Computed values

Task: estimate the GGA-PBE result for Zr4TiN5 in C2/m (+1.5% biaxial strain in the (001) plane).
Answer: volume 11.9 Å³ per atom

Q: What does GGA-PBEsol give for tetragonal SiO₂ in #92 (at 6 gigapascals)?
A: The volume is 11.5 Å³ per atom.
Experimentally, SiO2 (P3121) at ambient pressure has a volume of 12.62 Å³/atom (diffraction).

Q: What does PBE+D3(BJ) give for orthorhombic ordered W₀.₂₅Mo₀.₇₅S₂ in #44 (under biaxial strain of -1.5% in the (010) plane)?
A: The volume is 16.9 Å³ per atom.

Task: estimate the MACE-MPA-0 (machine-learned potential) result for orthorhombic ordered CrSe₀.₅Te₀.₅ in #31 (ε_[100] = +1.6%, uniaxial) (remark: doubtful).
Answer: volume 21.5 Å³ per atom

Task: estimate the PET-OMat-S (machine-learned potential) result for cubic LuTe in #216.
Answer: volume 38.6 Å³ per atom
When LuTe (Fm-3m) is measured, the volume is 26.48 Å³/atom (diffraction).

Q: What does r²SCAN give for tetragonal Hf₂GeSiO₈ in #119?
A: The volume is 11.2 Å³ per atom.

Task: estimate the GGA-PBEsol result for monoclinic In₂Al₄NP₅ in #8 (ε_[100] = +1.5%, uniaxial).
Answer: volume 20.2 Å³ per atom

Q: What does GGA-PBEsol give for hexagonal MoZrN₂ in #194?
A: The volume is 10.7 Å³ per atom.

Task: estimate the SevenNet-0 (machine-learned potential) result for Ba2HfZrO6 in P4/mmm.
Answer: volume 15.1 Å³ per atom

Q: What does optB86b-vdW give for cubic MnAl in #221?
A: The volume is 12.5 Å³ per atom.

Q: What does GGA-PBEsol give for monoclinic HfZr₅N₆ in #8 (under biaxial strain of -0.8% in the (001) plane)?
A: The volume is 11.6 Å³ per atom.

Task: estimate the PET-MAD-S 1.6 (machine-learned potential) result for orthorhombic ordered W₀.₅Mo₀.₅O₃ in #25.
Answer: volume 14.1 Å³ per atom

Q: What does SevenNet-l3i5 (machine-learned potential) give for hexagonal CsW₃O₉ in #191 (ε_[0001] = +0.5%, uniaxial)?
A: The volume is 14.8 Å³ per atom.

Q: What does GGA-PBE give for cubic Ag₃NbS₄ in #215?
A: The volume is 28.6 Å³ per atom.

Q: What does GGA-PBEsol give for tetragonal HfGeZrTiO₈ in #82 (under biaxial strain of +1.6% in the (001) plane)?
A: The volume is 10.6 Å³ per atom.

Task: estimate the r²SCAN+SOC result for hexagonal HfMoN₂ in #187.
Answer: volume 10.7 Å³ per atom

Task: estimate the GFN1-xTB (tight binding) result for rhombohedral ordered Sn₀.₁Ge₀.₁Si₀.₈ in #160 (under biaxial strain of +1.5% in the (0001) plane).
Answer: volume 23.5 Å³ per atom

Q: What does PET-OMat-S (machine-learned potential) give for tetragonal RuCoNi₂Si₈ in #99?
A: The volume is 13.6 Å³ per atom.

Q: What does rev-vdW-DF2 give for hexagonal GeSb₄Te₇ in #164?
A: The volume is 31.6 Å³ per atom.

Task: estimate the PET-OMat-S (machine-learned potential) result for hexagonal Ti₃Co₃GeSi₂ in #174 (ε_[11̄00] = -2.4%, uniaxial).
Answer: volume 13.1 Å³ per atom

Q: What does LDA give for CoBi2GeO6 in R3 (-0.75% biaxial strain in the (0001) plane)?
A: The volume is 11.5 Å³ per atom.

Q: What does GFN1-xTB (tight binding) give for β-Si₃N₄ (under biaxial strain of -0.75% in the (101̄0) plane)?
A: The volume is 11.2 Å³ per atom.
Experimentally, unstrained Si3N4 (P63/m) has a volume of 10.39 Å³/atom (150 K, diffraction).

Task: estimate the r²SCAN result for tetragonal Pb₂ZrTiO₆ in #99 (under biaxial strain of -1.2% in the (001) plane).
Answer: volume 13.7 Å³ per atom

Q: What does vdW-DF-cx give for trigonal LiSbTe₂ in #164?
A: The volume is 28.1 Å³ per atom.